| crystal | symmetry | case | functional | remark | net magnetization [Bohr magnetons per atom] | measured |
|---|---|---|---|---|---|---|
| MoRu2 | - | (0001) film, about 13 Å thick, with Co for the outermost Ru | PBEsol+SOC | - | 0.25 | - |
| FePt$_{3}$Ga (010) | No. 15 | 7.2 Å thick film | r2SCAN meta-GGA | - | 0.85 | - |
| HfTi$_{3}$CrN$_{4}$ | No. 8 | - | DFT (PBEsol) | - | 0.03 | - |
| CoRe$_{2}$O$_{8}$ | No. 164 | - | r2SCAN+rVV10 | - | 0.27 | saturation moment per atom = 0.1818 μB (powder, 2 K, VSM M-H curve to 9 T) |
| Ti$_{2}$V$_{2}$GaS$_{8}$ (110) | No. 44 | 9.7 Å thick film | HSE06 hybrid DFT | - | 0.38 | - |
| Pt$_{5}$NiCu$_{4}$ (110) | No. 123 | 5.8 Å thick film | DFT (PBEsol) | - | 0.14 | - |
| BaMnAs$_{2}$O$_{8}$ | No. 12 | - | r2SCAN meta-GGA | not the ground state | 0.25 | - |
| In$_{2}$VO$_{5}$ | No. 63 | - | DFT (PBEsol) | - | 0.12 | - |
| DyNiIn$_{2}$ | No. 63 | - | PBEsol+U | - | 1.30 | - |
| iron(II) fluoride | - | (001) slab, approximately 10 Å thick, with Br on the outermost F sites | r2SCAN meta-GGA | - | 1.33 | - |
| FeNi$_{5}$ (010) | No. 65 | 10.4 Å thick film | DFT-LDA | - | 1.00 | - |
| yttrium nickelate (001) | No. 62 | 5.1 Å thick film | DFT-LDA | - | 0.20 | - |
| FrCrSe2 | R3m | - | HSE06 hybrid DFT | - | 0.75 | - |
| Hf$_{2}$ZrCo$_{3}$ (110) | No. 123 | 6.6 Å thick film | HSE12s | - | 0.44 | - |
| VH4O2ICl | Cm | - | r2SCAN meta-GGA | not the ground state | 0.33 | - |
| MnCoNi$_{2}$ (100) | No. 139 | 3.5 Å thick film | r2SCAN meta-GGA | - | 1.89 | - |